Simulation summary

With DFT (r2SCAN), we obtain for the (010) surface of Ba2Ta2O7 in Cmcm (ending in 2 O over Ba, from the bulk band edges) an ionization energy of 7.27 eV.

Calculations on a (0001) slab of Ge2As2Te5 in P-3m1 (Te-terminated, with As beneath, from the bulk band edges) with r2SCAN+rVV10 yield an ionization energy of 4.59 eV.

With DFT (r2SCAN), we obtain for a (11-20) slab of SrB12H12 in P31c (terminated by H (out of BH2), with H (out of BH), H, B (out of BH), BH, B, BH (out of BH2) and BH beneath, from the bulk band edges) an ionization energy of 8.09 eV.

With r2SCAN+rVV10, we obtain for the (211) surface of BaS in Pm-3m (ending in BaS over BaS, from the bulk band edges) an ionization energy of 4.33 eV. As measured, BaS (cubic, Fm-3m) has an ionisation energy of 4.9 eV (298 K, photoelectric threshold).

Calculations on the (100) surface of Sr2In2O5 in C2/m (ending in O over SrO, from the bulk band edges) with hybrid DFT (HSE06) yield an ionization energy of 4.82 eV.

Calculations on a (100) slab of SrBiS2F in P4/nmm (SrBiS2F-terminated, with SrBiS2F beneath, from the bulk band edges) with hybrid DFT (HSE06) yield an ionization energy of 5.06 eV.

With DFT (r2SCAN), we obtain for a (11-20) slab of PbPtF6 in R-3m (terminated by 2 F, with PbPtF2 beneath, from the bulk band edges) an ionization energy of 8.47 eV.

With DFT (r2SCAN), we obtain for the (011) surface of Sc2SeS2 in Immm (ending in S over Sc, from the bulk band edges) an ionization energy of 6.16 eV.

With hybrid DFT (HSE06), we obtain for the (001) surface of SnI2 in C2/m (ending in half a plane of Sn over I, from the bulk band edges) an ionization energy of 5.53 eV. Measurements on SnI2 (C2/m) find an ionisation energy of 5.64 eV (film, UPS).

With r2SCAN+rVV10, we obtain for a (001) slab of ZrSnS3 in Pnma (S-terminated, with Sn beneath, from the bulk band edges) an ionization energy of 5.71 eV.

With hybrid DFT (HSE06), we obtain for the (021) surface of K2TeOF4 in Cmcm (ending in K over KOF2, from the bulk band edges) an ionization energy of 7.08 eV.

Calculations on the (001) surface of Sr3Fe2O5Cl2 in I4/mmm (ending in Cl over Sr, from the bulk band edges) with r2SCAN+U yield an ionization energy of 5.99 eV.

With r2SCAN+rVV10, we obtain for a (001) slab of CuSiO3 in Pmma (terminated by O (out of SiO), with Si (out of SiO) and 2 O beneath, from the bulk band edges) an ionization energy of 6.88 eV.

With hybrid DFT (HSE06), we obtain for a (10-17) slab of ordered MgSe0.5S0.5 in R-3m (terminated by a half-occupied layer of S, with Mg beneath, from the bulk band edges) an ionization energy of 5.99 eV.

Calculations on the (011) surface of YScO3 in Ibca (ending in O over YO, from the bulk band edges) with DFT (r2SCAN) yield an ionization energy of 5.50 eV.

Calculations on a (001) slab of anglesite (PbSO4) (terminated by 2 O, with S beneath, from the bulk band edges) with DFT (r2SCAN) yield an ionization energy of 7.46 eV.

Calculations on a (101) slab of AgPdGaO4 in Imma (terminated by a half-occupied layer of Ga, with Ag beneath, from the bulk band edges) with hybrid DFT (HSE06) yield an ionization energy of 5.47 eV.

Calculations on the (110) surface of AgHg2AlTe4 in I-42m (ending in Te over 2 Hg, from the bulk band edges) with hybrid DFT (HSE06) yield an ionization energy of 5.55 eV.

With DFT (r2SCAN), we obtain for a (001) slab of SrTa2V2O11 in Cm (terminated by a half-occupied layer of SrO2, with V and 2 O beneath, from the bulk band edges) an ionization energy of 6.20 eV.

Calculations on the (001) surface of AgMg2InSe4 in Cm (ending in Mg over Se, from the bulk band edges) with r2SCAN+rVV10 yield an ionization energy of 4.93 eV.

With hybrid DFT (HSE06), we obtain for the (10-14) surface of YScN2 in R-3m (ending in YScN2 over YScN2, from the bulk band edges) an ionization energy of 3.82 eV.

Calculations on a (110) slab of orthorhombic AgAlO2 (AlO-terminated, with O beneath, from the bulk band edges) with DFT (r2SCAN) yield an ionization energy of 6.65 eV.

Calculations on a (101) slab of SrGaH5 in Pnma (terminated by a half-occupied layer of H, with 2 H, GaH, a half-occupied layer of H and Ga beneath, from the bulk band edges) with DFT (r2SCAN) yield an ionization energy of 5.96 eV.

With hybrid DFT (HSE06), we obtain for a (001) slab of PtGe2Te2Se2 in C2/m (Se-terminated, with GeTe beneath, from the bulk band edges) an ionization energy of 5.46 eV.